DFT results

AuGaTe2 (P1) was studied in DFT (LDA), where its cell volume per atom equals 25.8 Å³/atom.
V5Ni (#10) was studied in PET-OMat-S (machine-learned potential) (remark: without LO-TO splitting), where its highest Γ-point phonon frequency equals 290 cm⁻¹.
Within PET-OMAD-S+D3(BJ) (machine-learned potential), Ag2CdGeTe4 (#121) is found to have a cell volume per atom of 30.2 Å³/atom.
rhombohedral BiAlO3 was studied in DFT-PBEsol (remark: without LO-TO splitting), where its highest Γ-point phonon frequency equals 718 cm⁻¹.
YbPt2Si2 (#139) was studied in r2SCAN+rVV10 (remark: doubtful: it includes the strain energy of another functional's geometry), where its ΔHf equals -1.02 eV per atom.
Within DFT-PBEsol, MgRhCuGa (F-43m) is found to have a density of states N(E) averaged over approximately EF ± 0.2 eV of 0.439 states/eV per atom, a Fermi-surface average of vF of 7.263 10⁵ m/s, a Hill-averaged shear modulus GH of 33.13 GPa, an aggregate Young's modulus Y (VRH) of 91.98 GPa, a C11 of 146.5 GPa and a C12 of 132.6 GPa.
chalcopyrite magnesium germanium diphosphide (+1.6% uniaxial strain along [001]) was studied in DFT (LDA), where its strain-induced change in total energy equals 0.676 meV/atom and its σ_uniaxial (tensile > 0) equals 0.664 GPa.
Within hybrid DFT (HSE06), BaMg4Ga2Al (#123) is found to have a cell volume per atom of 25.2 Å³/atom.
Zr2P2TeSe (#44) was studied in DFT (r2SCAN) (remark: without LO-TO splitting), where its highest Γ-point phonon frequency equals 308 cm⁻¹.
CdMg3O4 (#166) was studied in DFT (r2SCAN), where its C33 equals 334.1 GPa, its C44 equals 86.44 GPa, its Poisson's ratio (Voigt–Reuss–Hill average) equals 0.244, its speed of sound (longitudinal, polycrystalline) equals 7.585 km s⁻¹, its vt (polycrystal) equals 4.415 km s⁻¹ and its θD^el equals 671.8 K.
CdZn4S3Se2 (#160) (on the lattice of MgZn4S3Se2) was studied in DFT-PBEsol (remark: doubtful), where its static relative permittivity equals 9.5.
Within optB88-vdW, TiCo4Cu3 (#139) (on the lattice of TiCo4Al3) is found to have a net magnetic moment μ of 0.36 Bohr magnetons per atom.
LaCuTe (#187) was studied in DFT-PBEsol, where its cell volume per atom equals 23.5 Å³/atom.
Within DFT-PBEsol, ZrVAs2 (#186) (on the lattice of ZrTiAs2) is found to have a density of states N(E) averaged over approximately EF ± 0.2 eV of 0.919 states/eV per atom, a spin polarisation of the electronic states near the Fermi level of 60.57 % and a maximum atom-resolved spin moment of 1.160 Bohr magnetons.
pseudocubic Si3P4 (P-43m) was studied in vdW-DF (remark: without LO-TO splitting), where its highest Γ-point phonon frequency equals 487 cm⁻¹. Experiment gives Si3P4 (P-43m) a highest zone-centre phonon of 494 cm⁻¹ (nanostructure, infrared absorption).
Within PET-OMat-S (machine-learned potential), B2NP (#26) (+3.6% biaxial strain in the (001) plane) is found to have a cell volume per atom of 9.3 Å³/atom.
Within DFT (r2SCAN), BaAuZnGe2 (#107) is found to have a density of states N(E) averaged over approximately EF ± 0.2 eV of 0.322 states/eV per atom, a ħω_p (directional average) of 4.322 eV, an in-plane Drude plasma frequency of 4.342 eV, a c-axis Drude plasma frequency of 4.280 eV, a direction-averaged resistivity scaling figure of merit (ρ0λ) of 20.56 10⁻¹⁶ Ω m² and a basal-plane ρλ of 20.71 10⁻¹⁶ Ω m².
Pb5S4Se (#166) was studied in DFT (LDA) (remark: without LO-TO splitting), where its highest Γ-point phonon frequency equals 235 cm⁻¹.
SrAc2S2H4 (#139) was studied in DFT (r2SCAN) (remark: without LO-TO splitting), where its highest Γ-point phonon frequency equals 1039 cm⁻¹.
SrLa2S2H4 (I4/mmm) was studied in SOGGA, where its direction-averaged hole mass mh (harmonic mean) equals 0.394 m₀, its Hill-averaged shear modulus GH equals 45.28 GPa, its aggregate Young's modulus Y (VRH) equals 111.2 GPa, its C11 equals 147.7 GPa and its C12 equals 48.39 GPa.
NbIrAgPt (#47) was studied in DFT-PBEsol, where its ΔHf equals -0.15 eV per atom.
SiRu2O6 (#162) was studied in PBEsol+SOC, where its density of states N(E) averaged over approximately EF ± 0.2 eV equals 0.671 states/eV per atom, its maximum atom-resolved spin moment equals 0.377 Bohr magnetons and its magnitude of the largest atomic orbital magnetic moment equals 0.014 Bohr magnetons.
AgCuTl2S4 (#121) (+1.2% biaxial strain in the (001) plane) was studied in PET-MAD-S 1.6 (machine-learned potential), where its cell volume per atom equals 23.9 Å³/atom.
Within LAK, AgAlO2 (P63/mmc) (remark: doubtful: it includes the strain energy of another functional's geometry) is found to have a ΔHf of -2.24 eV per atom.